{"compound": "cubic Ni1 O6 Po1 Sr2", "space_group": "Fm-3m, #225", "method": "r²SCAN+U", "density [g/cm³]": 6.77, "energy above competing phases [meV/atom]": 35}
{"compound": "monoclinic Ga1 Mo1 O3", "space_group": "C2/m, #12", "method": "r²SCAN+U", "density [g/cm³]": 5.91, "energy above competing phases [meV/atom]": -8}
{"compound": "trigonal Au1 Bi1 S2", "space_group": "P3_121, #152", "method": "r²SCAN+rVV10", "bulk modulus [GPa]": 32}
{"compound": "Pb3O4", "space_group": "C2/m", "method": "HSE06", "computed least direct gap [eV]": 2.21}
{"compound": "orthorhombic As1 Co1 Li1 O4", "space_group": "Imma, #74", "system": "element: Li", "method": "r²SCAN+U", "energy above rivals once emptied of Li [meV per atom]": 112}
{"compound": "HBO", "space_group": "R-3c", "method": "PBE", "volume [Å³ per atom]": 18}
{"compound": "tetragonal Bi2 Cd1 O2 Se2", "space_group": "P4_2/nmc, #137", "method": "r²SCAN+rVV10", "volume [Å³ per atom]": 21}
{"compound": "monoclinic Ag5 Al2 Fe3 S10", "space_group": "Pm, #6", "method": "r2SCAN", "volume [Å³ per atom]": 21}
{"compound": "tetragonal La1 Sc1 Si1", "space_group": "I4/mmm, #139", "method": "PBE", "computed band gap [eV]": 0.0}
{"compound": "monoclinic As2 Mn1 S4", "space_group": "C2/c, #15", "method": "HSE06", "band gap by HSE06 [eV]": 2.24}
{"compound": "hexagonal Au1 Ca2 Li1 P2", "space_group": "P-6m2, #187", "method": "HSE06", "computed least direct gap [eV]": 0.37}
{"compound": "rhombohedral Fe3 Li1 O6", "space_group": "R3, #146", "method": "r2SCAN", "density [g/cm³]": 4.77, "energy above competing phases [meV/atom]": 30, "cohesive energy [eV/atom]": 4.86}
{"compound": "monoclinic Al4 Ba3 O9", "space_group": "C2, #5", "method": "r2SCAN", "density [g/cm³]": 4.20, "energy above competing phases [meV/atom]": 49, "cohesive energy [eV/atom]": 6.10}
{"compound": "orthorhombic Ag1 O3 V1", "space_group": "Cmmm, #65", "method": "PBE", "net magnetic moment [μB per atom]": 0.0}
{"compound": "orthorhombic Gd2 O6 Pu1", "space_group": "Immm, #71", "method": "r2SCAN", "largest atomic moment [μB]": 6.85, "magnetisation [T]": 1.61, "lead of parallel spins over the best other order [meV per magnetic atom]": 2}
{"compound": "Pd2RhTe2", "space_group": "P-3m1", "method": "r²SCAN+rVV10", "net magnetic moment [μB per atom]": 0.0}
{"compound": "hexagonal Lu2 Ni1 Os3", "space_group": "P6_3/mmc, #194", "method": "PBE", "formation energy [eV per atom]": -0.4}
{"compound": "hexagonal Pb1 Zr5", "space_group": "P-62m, #189", "method": "r2SCAN", "formation energy [eV per atom]": -0.1}
{"compound": "orthorhombic As4 Fe1 Os1", "space_group": "P2_12_12, #18", "method": "r2SCAN", "net magnetic moment [μB per atom]": 0.0}
{"compound": "Li2BaGeS4", "space_group": "I-42m", "method": "HSEsol", "computed band gap [eV]": 3.1, "lab value": "band gap 3.66 eV (tetragonal)"}
{"compound": "orthorhombic Ca1 Cd1 Zn1", "space_group": "Pnma, #62", "method": "r2SCAN", "formation energy [eV per atom]": -0.3}
{"compound": "tetragonal Ba1 Hg2 Tl2", "space_group": "P4_2/mnm, #136", "method": "r2SCAN", "density [g/cm³]": 10.32, "energy above competing phases [meV/atom]": -11, "cohesive energy [eV/atom]": 1.82, "states at Fermi level [per eV per atom]": 0.42}
{"compound": "orthorhombic B4 Rh1 U1", "space_group": "Cmmm, #65", "method": "r2SCAN", "density [g/cm³]": 10.31, "energy above competing phases [meV/atom]": 15, "cohesive energy [eV/atom]": 6.49, "states at Fermi level [per eV per atom]": 0.48}
{"compound": "monoclinic Cu2 Se1 Te1", "space_group": "P2_1, #4", "method": "r²SCAN+rVV10", "shear modulus [GPa]": 16, "Young's modulus [GPa]": 43}
{"compound": "tetragonal Ag1 Cl2 Cs1", "space_group": "I4/mcm, #140", "method": "r²SCAN+rVV10", "net magnetic moment [μB per atom]": 0.0}
{"compound": "antiperovskite Sm3InN", "method": "r2SCAN", "volume [Å³ per atom]": 24, "lab value": "volume 23.64 Å³/atom (diffraction)"}
{"compound": "orthorhombic Ca2 Mn1 Ni6", "space_group": "Imm2, #44", "method": "r2SCAN", "net magnetic moment [μB per atom]": 0.7}
{"compound": "tetragonal As2 F12 Mn1", "space_group": "I-42d, #122", "method": "r²SCAN+U", "remark": "the magnetic order is undecided", "net magnetic moment [μB per atom]": 0.0}
{"compound": "cubic Cs2 F6 Hg1 Zn1", "space_group": "Fm-3m, #225", "method": "HSE06", "computed band gap [eV]": 3.8}
{"compound": "cubic Gd3 Mg1 N1", "space_group": "Pm-3m, #221", "method": "r2SCAN", "bulk modulus [GPa]": 73}
{"compound": "orthorhombic Ca2 Ge2 Mn1", "space_group": "Cmcm, #63", "method": "r2SCAN", "volume [Å³ per atom]": 23}
{"compound": "monoclinic Ag1 As2 Cs1 Pd1", "space_group": "P2_1/m, #11", "method": "r2SCAN", "density [g/cm³]": 5.57, "cohesive energy [eV/atom]": 2.95, "states at Fermi level [per eV per atom]": 0.49}